First-principles data

DFT (r2SCAN) predicts that the (010) monoclinic BiLaO₄ surface (No. 15) has a surface energy of 0.83 J/m².

r2SCAN+rVV10 gives In4BiSb3 (P-43m) a bulk modulus of 44 GPa.

PBE0 gives orthorhombic O₃SrZn₂ (No. 71) a magnetic moment of 0.00 μB per atom.

ensemble Monte Carlo (on r2SCAN's valleys corrected by HSE06) gives NaAlTe2 (I4/mcm) (remark: with the atoms held under strain) a mean velocity of electrons over their first 50 nm at 100 kV/cm of 1.30 10⁷ cm/s and a drift velocity of electrons at 100 kV/cm of 0.92 10⁷ cm/s.

r2SCAN+U gives tetragonal CuMnNiO₄ (No. 95) a largest atomic moment of 2.66 μB, a magnetisation of 0.66 T and a lead of parallel spins over the best other order of 4 meV per magnetic atom.

DFT (r2SCAN) predicts that La3Ge2Cl (C2/m) has a density of 5.53 g/cm³, an energy above competing phases of 12 meV/atom, a cohesive energy of 4.87 eV/atom and a states at Fermi level of 0.17 per eV per atom.

DFT (r2SCAN) gives orthorhombic ErTl (No. 63) a density of 11.27 g/cm³, an energy above competing phases of -15 meV/atom and a states at Fermi level of 0.69 per eV per atom.

DFT (r2SCAN) gives the (203) orthorhombic IrTeY₄ surface (No. 62) a work function of 3.14 eV.

phonons alone in r2SCAN, at 300 K gives ScMoB4 (Pmma) (spin-orbit: if heavy) a phonon-limited resistivity at 300 K of 19.73 μΩ cm and a mean free path of electrons at 300 K in r2SCAN, with any correction for spin-orbit coupling of 8.3 nm.

DFT (r2SCAN) gives orthorhombic B₃Cr₂ (No. 63) a root-mean-square Fermi velocity of 1.92 10⁵ m/s, a plasma frequency along a of 2.91 eV, a plasma frequency along b of 1.87 eV and a plasma frequency along c of 2.01 eV.

Boltzmann equation in r2SCAN+U predicts that Ca2V3O8 (C2/m) (remark: without scattering by spins) has a ratio of the best direction's lattice thermal conductivity to the worst's at 300 K by the Boltzmann equation in r2SCAN+U of 1.16, a lattice thermal conductivity in r2SCAN+U at 300 K in the worst direction of 5.49 W/(m K) and a mean lattice thermal conductivity at 300 K by the Boltzmann equation in r2SCAN+U of 5.79 W/(m K).

DFT (r2SCAN) predicts that monoclinic Ca₂La₃N₄ (No. 12) has a transmittance of daylight through a film 10 nm thick of 58 %, a plasmonic quality −ε1/ε2 at 633 nm of 0.00, a reflectance at 633 nm of 27 % and a contrast of the reflectance between polarisations at 633 nm of 7 points.

Boltzmann equation in r2SCAN+U predicts that cubic Cu₂Mn₃O₈Zn (No. 212) (remark: without scattering by spins) has a ratio of the best direction's lattice thermal conductivity to the worst's at 300 K by the Boltzmann equation in r2SCAN+U of 1.00, a lattice thermal conductivity in its worst direction at 300 K by the Boltzmann equation in r2SCAN+U of 5.45 W/(m K), a mean lattice thermal conductivity at 300 K by the Boltzmann equation in r2SCAN+U of 5.45 W/(m K) and a mean lattice thermal conductivity in r2SCAN+U at 300 K in grains of 50 nm of 2.5 W/(m K).

DFT (r2SCAN) gives tetragonal AgMg₂Pd (No. 123) a volume of 16.9 Å³ per atom.

G0W0 from r2SCAN (with r2SCAN's spin-orbit coupling added) predicts that spinel Ga₂O₄Zn (No. 227) has a calculated least direct gap by G0W0 with spin-orbit coupling of 5.23 eV and a calculated excess of the least direct gap over the band gap by G0W0 with spin-orbit coupling of 0.25 eV.

r2SCAN+rVV10 gives Sr2CoO3 (Immm) (remark: the magnetic order is undecided) a largest atomic moment of 1.33 μB, a magnetisation of 0.20 T and a lead of parallel spins over the best other order of -1 meV per magnetic atom.

r2SCAN+rVV10 gives tetragonal Ga₂Ni₂Y (No. 129) a formation energy of -0.61 eV per atom.

DFT (r2SCAN) gives orthorhombic Hf₂Zn₃ (No. 63) a volume of 17.2 Å³ per atom.

DFT (r2SCAN) gives the (10-10) D019 Al₃Y surface a work function of 3.30 eV.

r2SCAN+rVV10 gives the (010) surface of Ba2P2Se6 (P21/c) a surface energy of 0.43 J/m².

r2SCAN+rVV10 predicts that rhombohedral Co₂Fe₅ (No. 166) has a magnetic moment of 2.46 μB per atom.

DFT (r2SCAN) predicts that Lu2ZrO5 (C2/c) has a bulk modulus of 166 GPa.

r2SCAN, at 300 K with vibrations predicts that zinc-blende BP has a volume at 300 K with vibrations by r2SCAN of 11.79 Å³ per atom. Measurements on it find a volume of 11.77 Å³/atom (diffraction).

r2SCAN+DMFT at 600 K with a U on the anions gives tetragonal Bi₂NiO₆ (No. 136) (double counting: following, bands: r2scan, kelvin: 600, wavelength: 633) (remark: as a metal, which may be false) a paramagnet's gap in DMFT's optics of 0.0 eV, a reflectance at 633 nm by DMFT of 19 %, an absorption coefficient at 633 nm by DMFT of 4.5 per μm, a weight of the conductivity under 0.5 eV by DMFT, as a share of the bands' of 5 %, a solar absorptance of a metal's flat surface by DMFT of 82 % and a daylight transmittance of a metal's 10 nm film by DMFT of 78 %.

DFT (r2SCAN) predicts that Sc3MgCu4 (P4/mmm) has a volume of 16.6 Å³ per atom.

r2SCAN+rVV10 predicts that tetragonal B₂Co₂Y (No. 139) has a ratio of the second-greatest to the greatest of the three principal plasma energies of 0.77, a share of sunlight that a flat surface absorbs of 47 %, a transmittance of daylight through a film 10 nm thick of 32 %, a plasmonic quality −ε1/ε2 at 633 nm of 0.00, a reflectance at 633 nm of 51 % and a contrast of the reflectance between polarisations at 633 nm of 0 points.

DFT (r2SCAN) gives the (201) monoclinic Co₂Fe₈Ga surface (No. 12) a surface energy of 2.37 J/m².

DFT (r2SCAN) gives orthorhombic GeLi₂Te₃ (No. 36) (gap: own, wavelength: 589, thickness: 500) a calculated height of the onset of absorption above the band gap of 0.53 eV, a calculated Kane energy of the transition across the least direct gap of 0.05 eV, a refractive index at 589 nm of 3.35 and a birefringence at 589 nm of 0.717.

hybrid DFT (HSE06) gives tetragonal Ge₂O₆Zr (No. 136) a complexity factor of the electrons in HSE06 of 1.2, an electron mass in HSE06, in the lightest direction of 0.44 mₑ, an electron mass in HSE06, in the heaviest direction of 1.18 mₑ, a least vertical distance from the electrons' band to the next, near its edge, in HSE06 of 0.08 eV, an assured complexity factor of the electrons in HSE06 of 1.2 and an assured density-of-states mass of the electrons in HSE06 of 0.84 mₑ.

DFT (r2SCAN) predicts that cubic NiZn₄ (No. 198) has a formation energy of -0.16 eV per atom.

r2SCAN+U gives the (10-10) hexagonal Ba₂CrO₆V surface (No. 194) an ionization energy of 4.23 eV.

hybrid DFT (HSE06) predicts that tetragonal GaSbSi₂ (No. 122) has a calculated band gap of 0.84 eV.